At the PBE+U level, RbMnB3F12 (space group Cm) shows a largest single-site spin moment (m_max) of 4.700 Bohr magnetons. At the PBE0 level, Gd2O2Te (space group I4/mmm) (on the lattice of La2O2Te) shows a largest single-site spin moment (m_max) of 6.855 Bohr magnetons. At the PBE+U level, CsCrTa2O7 (space group Pmc2_1, orthorhombic) shows a largest single-site spin moment (m_max) of 3.020 Bohr magnetons. According to PBE+U, Eu6Hf3Zr2S16 (space group I4/mmm, tetragonal) has a largest single-site spin moment (m_max) of 6.740 Bohr magnetons. According to PBE+U, Mn2SeSO8 (space group Amm2, orthorhombic) (+2% biaxial strain in the (001) plane, other dimensions held) has a largest single-site spin moment (m_max) of 4.696 Bohr magnetons. At the DFT (PBE) level, Mg6Ni16Si7 (space group Fm-3m, cubic) shows a largest single-site spin moment (m_max) of 0.000 Bohr magnetons. At the HSEsol level, CrSBr (space group Pmmn) (at 4 GPa) shows a largest single-site spin moment (m_max) of 3.070 Bohr magnetons. As measured, CrSBr (orthorhombic FeOCl-type, Pmmn) at ambient pressure has an ordered moment of 3.09 μB (for Cr, 1.8 K, neutron powder diffraction). According to DFT (r2SCAN), PbVO3 (space group P4mm, tetragonal) (-0.8% biaxial strain in the (110) plane) has a largest single-site spin moment (m_max) of 1.004 Bohr magnetons, a strain energy of 1.194 meV per atom and an average in-plane stress (tensile positive) of -1.401 GPa. According to DFT (PBE), Sr2ZrRuO6 (space group P4/mmm, tetragonal) (at 10 GPa) has a largest single-site spin moment (m_max) of 1.297 Bohr magnetons. At the DFT (r2SCAN) level, lanthanum orthochromite (space group Pm-3m, cubic) (remark: not the ground state) shows a largest single-site spin moment (m_max) of 2.714 Bohr magnetons. As measured, LaCrO3 (orthorhombic perovskite, Pnma) has an ordered moment of 2.5 μB (for Cr, neutron diffraction). At the DFT (PBE) level, Cd3MnTe4 (space group Pmm2, orthorhombic) shows a largest single-site spin moment (m_max) of 4.095 Bohr magnetons. According to DFT (PBE), ZrMn6GaSn5 (space group P-6m2, hexagonal) has a largest single-site spin moment (m_max) of 2.340 Bohr magnetons. At the DFT (PBE) level, Rb4Ni7In2 (space group R-3m) shows a largest single-site spin moment (m_max) of 0.710 Bohr magnetons. According to mBJ, Na2H4NiSe2O10 (space group P-1, triclinic) has a largest single-site spin moment (m_max) of 1.841 Bohr magnetons. According to DFT (r2SCAN), Mn2Ti4O9F2 (space group C2/m, monoclinic) has a largest single-site spin moment (m_max) of 4.570 Bohr magnetons. At the PBE+U level, Na5FeF8 (space group R-3m) shows a largest single-site spin moment (m_max) of 4.430 Bohr magnetons. According to WC, MnP-type iron monoarsenide (space group Pnma, orthorhombic) (-2.4% biaxial strain in the (010) plane) has a largest single-site spin moment (m_max) of 1.135 Bohr magnetons. Experiment gives unstrained FeAs (MnP type, Pnma) an ordered moment of 0.5 μB (for Fe, double-helical magnetic order). According to DFT (PBEsol), A-type gadolinium sesquioxide (+1% biaxial strain in the (0001) plane) has a largest single-site spin moment (m_max) of 6.778 Bohr magnetons, a strain energy of 2.119 meV per atom and an average in-plane stress (tensile positive) of 2.639 GPa. At the PBE+U level, CuCrC2O6 (space group R-3, rhombohedral) shows a largest single-site spin moment (m_max) of 3.080 Bohr magnetons. According to DFT (PBE), MnTe (space group P63/mmc) (-0.5% biaxial strain in the (0001) plane) has a largest single-site spin moment (m_max) of 4.501 Bohr magnetons, a strain energy of 0.365 meV per atom and an average in-plane stress (tensile positive) of -0.442 GPa. When MnTe (P63/mmc) is measured, the ordered moment is 4.62 μB (for Mn, at 2 K, by neutron diffraction, on a single crystal). At the DFT (PBE) level, Ba2Mn2Sb3Bi (space group I4mm, tetragonal) (-1.5% biaxial strain in the (001) plane) shows a largest single-site spin moment (m_max) of 3.787 Bohr magnetons, a strain energy of 3.415 meV per atom and an average in-plane stress (tensile positive) of -1.168 GPa. At the PBE+U level, CdMn2ZnTe4 (space group Cm, monoclinic) (+2% biaxial strain in the (001) plane) shows a largest single-site spin moment (m_max) of 4.561 Bohr magnetons. At the PBE+D3(BJ) level, GaVS2Se2 (space group Pm, monoclinic) (remark: doubtful) shows a largest single-site spin moment (m_max) of 0.330 Bohr magnetons. At the TASK level, nickelous oxide (space group R-3m, rhombohedral) shows a largest single-site spin moment (m_max) of 1.616 Bohr magnetons. In the lab, it shows an ordered moment of 2 μB (rhombohedral, for Ni, neutron diffraction).